| Compound | Symmetry | Case | Functional | Remark | Result | observed |
|---|---|---|---|---|---|---|
| Ca2ZrTiO6 | P4/mmm | - | DFT (PBE) | doubtful: it includes the strain energy of another functional's geometry | ΔEf -3.1 eV/atom | - |
| CrFeCo4Ge2 | R-3m | +2% (0001) biaxial strain, out-of-plane dimension fixed | PET-OMat-S (machine-learned potential) | - | energy difference ΔE with respect to the unstrained lattice 12.26 meV atom⁻¹; average of the two in-plane principal stresses (tension taken as positive) 7.908 GPa | - |
| BaSrMn2O6 | P-6m2 | moments aligned ferromagnetically | DFT (PBEsol) | - | average volume per atom 13 Å3/atom | - |
| cubic ZnTe | - | -4.5% axial strain along [110] at fixed cross-section | DFT (PBE) | - | average nearest-neighbor distance 2.626 angstrom; shortest center-to-vertex distance in the Te coordination polyhedron 2.626 angstrom; longest Te bond length in the first coordination shell 2.647 angstrom | - |
| Sn2GeSi | P-4m2 | -1.5% biaxial strain in the (001) plane, other dimensions held | DFT (PBEsol) | - | lowest ω_opt(Γ) (< 0 if imaginary) 53.98 cm⁻¹ | - |
| PtPdCo2Si4 | Pm | -1% uniaxial strain parallel to [010] | optB88-vdW | doubtful: it includes the strain energy of another functional's geometry | energy difference ΔE with respect to the unstrained lattice 1.250 meV atom⁻¹ | - |
| LuBiAl2O6 | R3 | +2.4% biaxial strain in the (0001) plane | DFT (PBE) | - | (0001) out-of-plane strain -1.302 % | - |
| Ba2ZrSnO6 | Fm-3m | - | DFT (PBEsol) | - | ΔEf -2.8 eV/atom | - |
| KBaFe4As4 | C2/m | (100) plane strained biaxially by +0.75% | MACE-MPA-0 (machine-learned potential) | - | average volume per atom 20 Å3/atom | - |
| B2 RhMg | - | - | DFT (PBE) | - | electronic density of states near the Fermi level (within about 0.2 eV) 0.868 states/eV per atom | - |
| PbGe2C3 | P3m1 | - | DFT (r2SCAN) | - | harmonic mean of the directional hole effective masses 0.251 m_0 | - |
| rock-salt CaS | Fm-3m | - | LAK | without LO-TO splitting | highest phonon wavenumber at q = 0 (without LO–TO splitting) 234 cm⁻¹ | highest zone-centre phonon = 229 cm⁻¹ (single crystal, infrared reflection) |
| ordered Sn0.5Si0.5C | P3m1 | -3% axial strain along [0001] at fixed cross-section | DFT (PBEsol) | - | average nearest-neighbor distance 1.956 angstrom; shortest center-to-vertex distance in the Sn coordination polyhedron 2.075 angstrom; longest Sn bond length in the first coordination shell 2.149 angstrom | - |
| TiMoS3Se | P3m1 | - | PBE+D3(BJ) | doubtful | electronic density of states near the Fermi level (within about 0.2 eV) 0.269 states/eV per atom | - |
| Te-I | - | - | SevenNet-0 (machine-learned potential) | doubtful: it relaxed to a cell whose proportions differ from the given one's by over 8% | elastic stiffness coefficient c44 10.46 GPa; Poisson's ratio νH in the Hill approximation 0.426; longitudinal sound velocity vl (polycrystalline) 3.060 km s⁻¹; transverse wave speed cT in a polycrystalline solid 1.096 km s⁻¹; Debye temperature from elastic constants 115.9 K | C44 = 31.2 GPa (trigonal, single crystal, constant electric field), Poisson's ratio = 0.33 (hexagonal), longitudinal speed of sound = 2610 m/s, or 2.61 km/s, transverse speed of sound = 1.41 km/s (polycrystal, 98% dense, ultrasonic pulse-echo), Debye temperature = 153 K (low temperature limit) |
| Ti4CN3 | Cmmm | (100) plane strained biaxially by +1% | DFT (PBE) | - | average volume per atom 10 Å3/atom | - |
| HfSnSe4 | P-4m2 | under an applied pressure of 2 GPa | DFT (PBE) | - | average volume per atom 25 Å3/atom | - |
| zinc-blende CdTe | F-43m | (110) plane strained biaxially by +1% | DFT (PBE) | - | energy difference ΔE with respect to the unstrained lattice 0.729 meV atom⁻¹; average of the two in-plane principal stresses (tension taken as positive) 0.619 GPa | - |
| L12 Au3Ni | - | under an applied pressure of 8 GPa | DFT (r2SCAN) | doubtful | electronic density of states near the Fermi level (within about 0.2 eV) 0.532 states/eV per atom | - |
| Bi2Se3O10 | C2/c | (001) plane strained biaxially by -3.6% | DFT (PBE) | - | average volume per atom 15 Å3/atom | unstrained Bi2Se3O10 (C2/c): volume = 14.59 Å³/atom (173 K, diffraction) |
| Nb2AsP | Imm2 | +1% uniaxial strain along [100], other dimensions held | DFT (PBE) | - | energy difference ΔE with respect to the unstrained lattice 1.573 meV atom⁻¹; uniaxial stress (tension positive) 2.917 GPa | - |
| Li2MnNbO4 | Imma | (010) plane strained biaxially by +0.75% | DFT (PBE) | - | longest O bond length in the first coordination shell 2.283 angstrom; (010) out-of-plane strain -0.515 % | - |
| CdZnSSe | P3m1 | - | r2SCAN+D3(BJ) | - | harmonic mean of the directional hole effective masses 0.362 m_0 | - |
| perite (PbBiO2Cl) | - | +6.75% [010]/[001] shear strain | DFT (PBE) | - | calculated Eg 2.1 eV | PbBiO2Cl (Cmcm): optical gap = 2.45 eV (at an unstated temperature, by diffuse reflectance, on a powder) |